When AuAgPd6In4 (P3m1, No. 156) is calculated with MS2, the calculated E_g is 0.0 eV.
We ran GW (G₀W₀@r²SCAN) on CaGaAlSe2TeS (P1, No. 1) and found that its calculated E_g is 3.5 eV.
We ran LDA on ilmenite-type ZnGeO3 (R-3, No. 148) and found that its calculated E_g is 2.5 eV.
We ran r²SCAN+SOC on FeGaAl (I4mm, No. 107) and found that its calculated E_g is 0.2 eV.
We ran WC on CuAgCdGeSe2Te2 (P1, No. 1) (-2% uniaxial strain parallel to [010]) (remark: doubtful: the gap is so narrow that the bands may be crossed or inverted) and found that its calculated E_g is 0.1 eV.
We ran TASK on ZnAlSbS (R3m) (on the lattice of CdAlSbS) and found that its calculated E_g is 1.0 eV.
We ran HSE06 on chalcostibite CuSbS2 (-3.6% strain along the [010] axis, no transverse cell relaxation) and found that its calculated E_g is 1.6 eV. As measured, CuSbS2 (Pnma) has a band gap of 1.5 eV (direct, p-type).
When NiAg2Al3 (P3m1, No. 156) is calculated with SCAN, the calculated E_g is 0.0 eV.
We ran HSE06 on Ag2Hg2TiS4 (I-42m, No. 121) (remark: doubtful: it relaxed to a cell whose proportions differ from the given one's by over 8%) and found that its calculated E_g is 0.0 eV.
We ran BLYP on Sr2VGeO6 (Fm-3m, No. 225) (applied [001]–[110] shear of +1.5%) (remark: doubtful: the cells may differ in a second way, such as a distortion that only some of them made, so their differences needn't come from the stated change) and found that its calculated E_g is 0.0 eV.
When LaSeF (P6_3/mmc, No. 194) (biaxial ε_∥ = +1%, (0001) plane) is calculated with HSE06@PBE, the calculated E_g is 2.8 eV. Experimentally, unstrained LaSeF (P63/mmc) has a band gap of 2.81 eV (powder, diffuse reflectance).
We ran HSE12s on Sc2IrNi2Pt (C2/m, No. 12) and found that its calculated E_g is 0.0 eV.
When Sc2OsPd (P4/mmm, No. 123) (in the unit cell of Sc2OsNi) is calculated with HSEsol, the calculated E_g is 0.0 eV.
We ran HSE06 on CdHg2S2Se (R3m, No. 160) and found that its calculated E_g is 0.7 eV.
When 1T-LiTiS2 is calculated with optB88-vdW, the calculated E_g is 0.0 eV.
When In2PAs (P-4m2) is calculated with PBEsol (remark: doubtful: the gap is so narrow that the bands may be crossed or inverted), the calculated E_g is 0.1 eV.